With PET-MAD-S 1.6 (machine-learned potential), we obtain for lanthanum oxyselenide (La$_{2}$O$_{2}$Se) (No. 164) ([0001] axis strained uniaxially by +1.5%) an average volume per atom of 21 Å3/atom. As measured, unstrained La2O2Se (P-3m1) has a volume of 20.44 Å³/atom (diffraction).
With GGA-PBEsol, we obtain for PbCdSe2 (R-3m) a C33 of 86.50 GPa, a C44 of 30.23 GPa, a ν$_{H}$ of 0.325, a longitudinal sound speed in the polycrystalline material of 3.486 km/s, a polycrystalline transverse sound velocity of 1.774 km/s and a Debye temperature from elastic wave velocities of 201.7 K.
With GGA-PBEsol, we obtain for TiWAlC (No. 187) an average volume per atom of 13 Å3/atom.
With LDA, we obtain for AuGaO$_{2}$ (No. 194) an average volume per atom of 12 Å3/atom.